{"formula": "PbSbO2Br (100)", "sg": "I4mm", "case": "slab thickness = 7.9 Å", "xc": "DFT-HSE06", "computed E_g^dir [eV]": 2.783, "lab value": "bulk PbSbO2Br (alloy, I4/mmm): band gap 2.67 eV (UV/Vis diffuse reflectance)"}